- beta-domeykite (copper(I) arsenide) (P63cm, #185), (10-12) surface: r²SCAN+rVV10 surface energy 0.90 J/m²
- CaPbBi2Mn4Al2O16 (P1, #1): r²SCAN+U+rVV10 volume 12.1 Å³ per atom
- Cu3Sc2IrO6 (C2/m, #12): r²SCAN+U density 6.38 g/cm³, energy above competing phases 84 meV/atom
- MnFeRh2 (Fm-3m): r2SCAN formation energy -0.36 eV per atom
- LiAgGaAlO4 (Pc): HSE06 volume 12.0 Å³ per atom
- eta-diiron carbide: r2SCAN bulk modulus 236 GPa
- Ba4Ni4CrO3(PO4)(P2O7)3 (P1, #1): r²SCAN+U formation energy -2.54 eV per atom
- Li2Ca6NiCu3As6(30-34) slab (P-62m, #189), spin-paired calculation: r²SCAN+rVV10 surface energy 1.07 J/m²
- LiPaO3 (R-3m), (01-12) surface: r²SCAN+rVV10 surface energy 0.88 J/m²
- EuIn2Ga8HfF36 (C2, #5): r2SCAN bulk modulus 26 GPa
- Mg2Cd3TeS4 (I-4m2, #119): r²SCAN+rVV10 density 4.16 g/cm³, energy above competing phases 51 meV/atom, cohesive energy 3.29 eV/atom
- Cs8PdI6 (I4/mmm): r²SCAN+rVV10 formation energy -1.39 eV per atom
- Ti2Cd2N (P-3m1), (0001) surface: r2SCAN surface energy 0.90 J/m²
- Cs3AsO (Cm, #8): r2SCAN shear modulus 6 GPa, Young's modulus 16 GPa
- Ba4InN2 (C2/m): r²SCAN+rVV10 density 5.05 g/cm³, energy above competing phases 85 meV/atom, cohesive energy 3.60 eV/atom, states at Fermi level 0.20 per eV per atom
- praseodymium tetraboride (P4/mbm, #127): r2SCAN formation energy -0.60 eV per atom
- RuTaO4 (I41md, #109): r2SCAN formation energy -2.22 eV per atom
- Ga6AlAs4Te4 (F-43m): r²SCAN+rVV10 formation energy -0.37 eV per atom
- Y2W5O2 (I4/mmm, #139): r²SCAN+rVV10 density 13.91 g/cm³, energy above competing phases 212 meV/atom, cohesive energy 7.50 eV/atom, states at Fermi level 0.32 per eV per atom
- Ba8Ru7O24 (P-3m1, #164): r2SCAN bulk modulus 111 GPa
- Sr5V3O13 (P-6), (10-12) surface: r2SCAN (remark: may be polar) surface energy 0.75 J/m²
- Ce2W3O12 (C2/c, #15): HSE06 volume 15.1 Å³ per atom; vs measured: volume 14.71 Å³/atom (diffraction)
- In3Bi (Pm-3m, #221): r²SCAN+rVV10 magnetic moment 0.00 μB per atom
- Ir2PtGe7 (I4/mmm): r2SCAN density 10.62 g/cm³, energy above competing phases 94 meV/atom, cohesive energy 4.88 eV/atom, states at Fermi level 0.31 per eV per atom
- In2Te2S (Imm2, #44): G₀W₀@r²SCAN (with r²SCAN's spin-orbit coupling added) theoretical least direct gap by G0W0 with spin-orbit coupling 1.88 eV, theoretical excess of the least direct gap over the band gap by G0W0 with spin-orbit coupling 0.00 eV
- Na3YIn2S6(1 3 1) slab (C2/m, #12), against: water: r2SCAN semilocal ionisation energy 5.71 eV, semilocal electron affinity 3.17 eV
- LaNi2Zn3(11-20) slab (P6/mmm, #191), spin-paired calculation: r2SCAN work function 3.65 eV
- Co3Ni4ZnGa4 (Pmma): r2SCAN volume 11.7 Å³ per atom
- Ra4Pt2Se(0001) slab (R-3m, #166): r²SCAN+rVV10 work function 2.78 eV
- Cr7C5 (C2/m, #12): r2SCAN bulk modulus 224 GPa
- LaHfTi2Ta3N10 (Amm2, #38): r2SCAN density 8.54 g/cm³, cohesive energy 6.81 eV/atom
- MnTi3N4 (P4/mmm, #123): r2SCAN magnetic moment 0.00 μB per atom